formula & symmetry & case & theory & volume per atom [Å^3/atom] & experiment \\
\hline
lutetium copper oxide Lu$_{3}$CuO$_{6}$ & P$\bar{1}$ & - & DFT-r2SCAN & 12 & - \\
intermetallic Ti$_{2}$NiPt & Pmm2 & at 2 GPa & DFT-PBEsol & 14 & - \\
Re$_{2}$Sn$_{2}$STe$_{7}$ & P3m1 & - & rVV10 & 29 & - \\
Sc4CoAu2Ga & R-3m & - & DFT-r2SCAN & 18 & - \\
Ba2HfNbO6 & Fm-3m & - & PET-OMAD-S (machine-learned potential) & 14 & - \\
intermetallic CrCo & Pnma & at 20 GPa & SOGGA11 & 11 & - \\
C14H24Si2 & C2/m & at 2 GPa & r²SCAN+rVV10 & 8 & C14H24Si2 (C2/m) at ambient pressure: volume = 10.27 Å³/atom (173 K, diffraction) \\
Ni$_{4}$Ru$_{3}$FeTi$_{4}$Mg$_{4}$ & P$\bar{4}$3m & - & DFT-r2SCAN & 14 & - \\
ZnSc$_{2}$CSn & P4/mmm & - & WC & 17 & - \\
Ag$_{4}$TeSe$_{5}$ & I4/m & - & DFT-r2SCAN & 22 & - \\
intermetallic CaSrZn$_{2}$Sn$_{2}$ & P$\bar{3}$m1 & - & DFT-PBEsol & 25 & - \\
corundum-type V2O3 & R-3c & +0.5% biaxial strain in the (11-20) plane & MACE-MPA-0 (machine-learned potential) & 11 & unstrained V2O3 (R-3c): volume = 9.86 Å³/atom (diffraction) \\
intermetallic Ni$_{3}$Fe & P6$_{3}$/mmc & - & PET-OMat-S (machine-learned potential) & 11 & Ni3Fe (Pm-3m): volume = 11.14 Å³/atom (diffraction) \\
HoSH & P-6m2 & - & DFT-r2SCAN & 15 & - \\
strontium copper tin germanide SrCuSn$_{2}$Ge & I4mm & - & DFT-PBEsol & 23 & - \\
Ga$_{2}$InB$_{2}$As$_{5}$ & R3m & - & DFT-PBEsol & 20 & - \\
HfTiGe2O8 & I-4 & -0.8% biaxial strain in the (001) plane & PET-MAD-S 1.6 (machine-learned potential) & 10 & - \\
Pb$_{2}$SiC & R3m & - & HISS & 21 & - \\
K2LiCrH6 & P-3m1 & - & WC & 14 & - \\
calcium aluminum germanide CaAlGe & P$\bar{6}$m2 & - & DFT-PBEsol & 22 & - \\
bismuth oxide BiO$_{2}$ & C2/c & - & MACE-MPA-0 (machine-learned potential) & 15 & volume = 13.98 Å³/atom (diffraction) \\
intermetallic Nb$_{10}$Mo & C2/m & - & DFT-r2SCAN & 18 & - \\
intermetallic Li$_{7}$Ag$_{2}$ & P$\bar{3}$1m & - & DFT-HSE06 & 18 & - \\
MgFePd6 & P4/mmm & - & EAM (force field) & 15 & - \\
intermetallic CoPt$_{4}$Cu$_{3}$ & P3m1 & - & EAM (force field) & 13 & - \\
intermetallic PdGa & Pnma & - & DFT-PBEsol & 15 & PdGa (P213): volume = 14.68 Å³/atom (295 K, diffraction) \\
Ge8Si7C & R3m & - & DFT-r2SCAN & 20 & - \\
dysprosium bismuth oxide Dy$_{2}$BiO$_{2}$ & I4/mmm & - & DFT-PBEsol & 20 & - \\
rubidium magnesium antimonide RbMg$_{4}$Sb$_{3}$ & P4/mmm & -0.5% uniaxial strain along [001] & PBE0 & 31 & - \\
intermetallic MnNi$_{5}$Ga$_{4}$ & P4/mmm & at 5 GPa & DFT-r2SCAN & 12 & - \\
thallium tungsten fluoride Tl$_{2}$WF$_{6}$ & P$\bar{3}$m1 & - & DFT (LDA) & 15 & - \\
LuYCl$_{2}$Br$_{4}$ & C2 & -0.75% biaxial strain in the (001) plane & r²SCAN+D3(BJ) & 32 & - \\